Simulation summary

Within r²SCAN, Cu2HfBr6 (space group R-3) is found to have a mean electronic relative permittivity of 4.632 and a long-wavelength refractive index (mean over directions) of 2.152. Within PBEsol+DMFT, Ba2ZrNbO6 (space group Fm-3m) (at 4 GPa) is found to have a largest lasting moment of a d shell in the paramagnet of 0.253 μB, a largest instantaneous moment of a d shell of 1.458 μB and a mass enhancement of the quasiparticles of 1.251. Mg2ZnO3 (space group I4/mmm) (-1.2% uniaxial strain along [110]) was studied in PET-MAD-S 1.6 (machine-learned potential), where its mean lattice thermal conductivity at 300 K equals 19.00 W/(m K), its lattice thermal conductivity across the c axis at 300 K equals 21.15 W/(m K) and its mean lattice thermal conductivity at 300 K with a single isotope of each element equals 19.72 W/(m K). ZrV2GaN (space group Cmcm) was studied in r2SCAN+D3(BJ)-ATM, where its density of states within about 0.4 eV of the Fermi level equals 0.663 states/eV per atom and its energy of mixing from Zr3GaN and V3GaN in the Cmcm structure equals 98.54 meV/atom. ordered Sn0.25Si0.25Ge0.5 (space group Pm) was studied in PBEsol, where its lowest optical phonon at the zone centre (negative if imaginary) equals 42.63 cm⁻¹. TiCu2Al2 (space group I4/mmm) was studied in HSE06, where its volume equals 14.3 Å³/atom. Ir7Rh (space group Fm-3m) was studied in PBEsol, where its formation energy equals -0.01 eV/atom. CuInSiS4 (space group I-4) was studied in r²SCAN, where its lattice constant a equals 5.596 Å, its lattice constant c equals 9.746 Å, its density equals 3.642 g/cm³, its mean distance to the nearest neighbour equals 2.209 Å, its shortest distance from Cu to its first shell of neighbours equals 2.301 Å and its longest distance from Cu to its first shell of neighbours equals 2.301 Å. Within MS-B86bl, PdAuNiIn (space group Pmmm) is found to have a formation energy of -0.27 eV/atom. Within LDA, SnP3 (space group Pmm2) (remark: without LO-TO splitting) is found to have a highest zone-center phonon frequency of 337 cm-1. FeN4 (space group P-1) (-1% biaxial strain in the (001) plane) was studied in PBEsol (remark: without LO-TO splitting), where its highest zone-center phonon frequency equals 1179 cm-1. Within GW (G0W0@HSE06), MgGa2Se4 (space group I-42m) (on the lattice of MgAl2Se4) is found to have a computed smallest direct gap of 2.790 eV. In the lab, unstrained MgGa2Se4 (defect chalcopyrite-like, tetragonal, I-4) shows a band gap of 2.96 eV (powder, 300 K, UV-Vis-NIR diffuse reflectance). Within rev-vdW-DF2, Ru4NiPdAl4 (space group Amm2) is found to have a density of states within about 0.2 eV of the Fermi level of 1.073 states/eV per atom. Within rVV10, InAlGa2TeSe3 (space group Cm) (-0.8% biaxial strain in the (100) plane) (remark: without LO-TO splitting) is found to have a highest zone-center phonon frequency of 354 cm-1. Ga3PAs2 (space group P3m1) was studied in r²SCAN, where its computed band gap equals 1.28 eV. Cd7S6Se (space group R3m) was studied in PBEsol, where its elastic Debye temperature equals 213.1 K.